{"formula": "In6O12Te", "sg": "#148", "case": "S incorporated on the O sublattice (2-fold site), doped with 8.33% sulfur", "xc": "HSE06", "calculated widest gap near the Fermi level [eV]": 2.043, "calculated gap between filled and empty levels [eV]": 2.043}
{"formula": "Co8Ni", "sg": "I4/mmm", "case": "neutral Co vacancy (next to 11 Co and 1 Ni), 27-atom cell, Ni-rich", "xc": "r2SCAN", "formation energy [eV]": 1.7}
{"formula": "La6MoO12", "sg": "#148", "case": "P incorporated on the O sublattice (next to 4 La), 1 of 24 replaced", "xc": "r2SCAN", "net spin moment of the cell [μB]": 1}
{"formula": "ordered In0.75Al0.25P0.5As0.5", "sg": "#42", "xc": "vdW-DF2", "volume [Å³/atom]": 28}
{"formula": "L12 NbRu3", "case": "Cr incorporated on the Ru sublattice, 1 of 24 replaced", "xc": "r2SCAN", "remark": "doubtful", "net spin moment of the cell [μB]": 2.212}
{"formula": "Ge6Mo2Ti", "sg": "#21", "case": "Al incorporated on the Ge sublattice (next to 5 Ge, 2 Mo and 3 Ti), 1 of 24 replaced", "xc": "HSE06", "substitution energy [eV]": -0.5}
{"formula": "Nb2PtSi2", "sg": "#127", "case": "neutral Nb vacancy, 30-atom simulation cell, with respect to the elemental phases", "xc": "vdW-DF2", "remark": "doubtful: it includes the strain energy of another functional's geometry", "formation energy [eV]": 0.1}
{"formula": "BaTeS3", "sg": "Pnma", "case": "(001) surface, 16.5 Å film", "xc": "WC", "remark": "doubtful: it includes the strain energy of another functional's geometry", "surface energy [J/m2]": 0.3}
{"formula": "BiO5SrV", "sg": "#2", "case": "Cl incorporated on the O sublattice (site 3 of 5), 1 of 20 replaced", "xc": "PBEsol", "substitution energy [eV]": 2.5}
{"formula": "CrB-type BMn", "xc": "PBEsol", "net magnetic moment [μB/atom]": 0.8, "experiment": "saturation moment per atom 0.77 μB (10 K, vibrating-sample magnetometry)"}
{"formula": "Mg8PdAu2", "sg": "Immm", "case": "(001) surface, 12.5 Å film", "xc": "v2-sregTM", "work function [eV]": 3.9}
{"formula": "MoTe8VW2", "sg": "#156", "case": "neutral vanadium-on-W antisite (site 1 of 2), 36-atom supercell", "xc": "r2SCAN", "remark": "doubtful: the moment doesn't fit the electron count, so bands are partly filled on this k-mesh", "net spin moment of the cell [μB]": 3.644, "largest spin moment on one atom [μB]": 1.235}